Calculated properties

[HSE] SrCuNiF6 in C2, neutral F vacancy (site 3 of 3), 27-atom cell (remark: doubtful): calculated largest energy gap near the Fermi level = 1.512 eV
[HISS] RaCa2As2(11-20) in P-3m1, 9.7-Å-thick slab: electron affinity χ = 2.31 eV
[SevenNet-0 (machine-learned potential)] ordered Mg0.75Zn0.25Se0.25S0.5Te0.25 in Pmm2: excess enthalpy over a mechanical mixture of Pmm2 Mg3ZnSe3Te and Pmm2 Mg3ZnS3Te = 8.310 meV/atom
[HSE] In3PAs2(100) in I-4m2, 8.5-Å-thick slab: calculated minimum direct energy gap = 1.615 eV; vs observed: bulk In3PAs2 (alloy, F-43m): band gap 0.7 eV (0 K, transmission edge and photoluminescence)
[HSEsol+SOC] Ta5Ru(110) in P4/mmm, 6.8-Å-thick slab: WF = 4.81 eV
[r²SCAN] EuMg2H6 in P4/mmm, cadmium atom occupying a magnesium lattice site (CdMg), 1 in every 8 substituted: net μ_spin per cell = 28 μ_B, largest atomic spin magnetic moment = 6.774 μ_B
[PBEsol+D3(BJ)] MgZn2HgSeTe3 in Pm (remark: doubtful: it includes the strain energy of another functional's geometry): excess enthalpy over a mechanical mixture of Pmm2 MgZn3SeTe3 and Pmm2 MgHg3SeTe3 = 3.786 meV/atom
[HSE] Ni2AlP(010) in P21/c, 10.9-Å-thick slab: DOS within ~0.2 eV of E_F = 0.280 states/eV per atom
[r²SCAN] Pd6Cu2B in Fm-3m, nickel atom occupying a palladium lattice site (NiPd), 1 in every 24 substituted: lattice constant a = 7.891 Å, mean dopant–nearest-neighbour distance = 1.920 Å, volume change per atom = -0.961 %
[PET-OMat-S (machine-learned potential)] Sc5Sb3PSe in Cm: polycrystalline shear modulus in the Voigt-Reuss-Hill approximation = 40.76 GPa, Young's modulus (Voigt–Reuss–Hill average) = 102.7 GPa, highest Gamma-point phonon wavenumber of the calculated cell = 296.9 1/cm, excess enthalpy over a mechanical mixture of I4/m Sc5Sb4Se and I4/m Sc5P4Se = 28.48 meV/atom, polycrystalline Poisson's ratio ν (Hill average) = 0.260, isotropic aggregate V_P = 5.009 km s⁻¹
[HISS] Nb5Mn(101) in P4/mmm, 9.1-Å-thick slab: WF = 3.45 eV
[LDA] TaWMo2C4(11-20) in P3m1, 7.3-Å-thick slab: DOS within ~0.2 eV of E_F = 0.571 states/eV per atom
[r²SCAN+D3(BJ)] Ag3VTe4 in Pmn21, bromine atom occupying a tellurium lattice site (Br_Te) (site 3 of 3), 1 in every 16 substituted (remark: doubtful: it includes the strain energy of another functional's geometry): ΔE_sub = -1.06 eV
[GGA-PBEsol] LaSc2Ni in P4/mmm: DOS within ~0.2 eV of E_F = 1.132 states/eV per atom, average electron speed at the Fermi level = 3.132 10⁵ m/s, polycrystalline shear modulus in the Voigt-Reuss-Hill approximation = 30.19 GPa, Young's modulus (Voigt–Reuss–Hill average) = 77.54 GPa, elastic stiffness c11 = 113.3 GPa, elastic stiffness c12 = 42.57 GPa
[BEEF-vdW] Y2ZrZn3 in P-3m1, neutral zirconium-on-yttrium antisite defect (ZrY), 36-atom simulation cell, with respect to the elemental phases (remark: doubtful: it includes the strain energy of another functional's geometry): formation energy = 0.18 eV
[HSE] CuHgInTe3 in Cm, (010) surface, 11.1 Å film: calculated E_gap = 1.33 eV
[HSE] La3Pd3Ge(010) in Imm2, 10.8-Å-thick slab (remark: doubtful: it includes the strain energy of another functional's geometry): E_surf = 1.03 J m-2
[r²SCAN+rVV10] Ge3S2I2 in C2/m, freestanding sheet, 2-layer-thick film: IP = 5.26 eV
[TM] Sc6Pd5In in C2/m, neutral Pd vacancy (site 3 of 3), 24-atom cell, from the pure elements (remark: doubtful: it includes the strain energy of another functional's geometry): formation energy = 2.31 eV
[r²SCAN] TlPdF3 in Pm-3m, neutral fluorine vacancy (VF), 40-atom simulation cell, with respect to the elemental phases: formation energy = 3.05 eV
[GGA-PBEsol] Fe4PdNi7 in P-1: cell volume per atom = 11.1 Å3/atom
[HSE] Gd2S3-type scandia: cell volume per atom = 10.3 Å3/atom; vs observed: Sc2O3 (Ia-3): volume 11.80 Å³/atom (diffraction)
[r²SCAN0] SnGeSe4 in P1 (remark: doubtful: it includes the strain energy of another functional's geometry): excess enthalpy over a mechanical mixture of Fdd2 GeSe2 and Fdd2 SnSe2 = 9.393 meV/atom
[HISS+SOC] SnHg3Se4(010) in Pmn21, 15.0-Å-thick slab: IP = 5.20 eV